Calculated properties

| Compound | Space group | System | Theory | Remark | Highest optical phonon frequency at Γ [cm⁻¹] | experimental value |
|---|---|---|---|---|---|---|
| Ga2 In1 N3 | I4̄m2, no. 119 | -1% (001) biaxial strain | PBEsol | without LO-TO splitting | 656 | - |
| CuAu-ordered In₀.₅Ga₀.₅Sb | - | -1.6% axial strain in the [100] direction | PET-OMat-S (machine-learned potential) | without LO-TO splitting | 194 | - |
| Ga1 P1 | Fmm2, no. 42 | - | rev-vdW-DF2 | without LO-TO splitting | 427 | Ga1 P1 (zincblende, F-43m): highest zone-centre phonon = 365 cm⁻¹ (quoted experimental phonon frequency) |
| Al2 As2 B1 Sb1 | Imm2, no. 44 | - | MACE-MPA-0+D3(BJ) (machine-learned potential) | without LO-TO splitting | 443 | - |
| Cu2AuAl | F-43m | on the lattice of Cu2AuSn | PBEsol | without LO-TO splitting | 178 | - |
| SrPbSn2O6 | Pmm2 | - | MACE-MPA-0 (machine-learned potential) | without LO-TO splitting | 694 | - |
| Ga2Cu | P4/mmm | - | r2SCAN | without LO-TO splitting | 243 | - |
| Cu2 O1 | Pn3̄m, no. 224 | +2.4% equibiaxial strain in (111), other strain components zero | optB88-vdW | without LO-TO splitting | 570 | unstrained Cu2 O1 (Pn-3m): highest zone-centre phonon = 79 meV (Γ4- (Γ15-) mode) |
| Bi1 Ni6 Sb1 Sn2 | Pmm2, no. 25 | - | MACE-MPA-0 (machine-learned potential) | without LO-TO splitting | 275 | - |
| RuTiV2O8 | Cm | - | MACE-MPA-0 (machine-learned potential) | without LO-TO splitting | 826 | - |
| Sc2 Se1 Te2 | I4̄m2, no. 119 | - | SevenNet-0 (machine-learned potential) | without LO-TO splitting | 287 | - |
| SiGe | Pmma | - | WC | without LO-TO splitting | 486 | Si0.5Ge0.5 (diamond-type random alloy, Fd-3m): highest zone-centre phonon = 490 cm⁻¹ (film, 300 K, Raman scattering) |